First-principles data

With PBE+D3(BJ), we obtain for 2H ε-gallium monoselenide a volume of 24.4 Å³ per atom. As measured, GaSe (P-6m2) has a volume of 24.14 Å³/atom (diffraction). With SevenNet-l3i5 (machine-learned potential), we obtain for SbInNi2O6 (R3) (+3% biaxial strain in the (0001) plane) a volume of 11.8 Å³ per atom.